Benchmark for Sr3Ti2O5F4 (I4/mmm)

Band gap
- calculated, r2SCAN meta-GGA: 2.02 eV
- calculated, HSE06 hybrid DFT: 3.09 eV
- calculated, GW (G0W0@r2SCAN): 3.52 eV
- experiment: 3.51 eV (powder, 295 K, diffuse reflectance)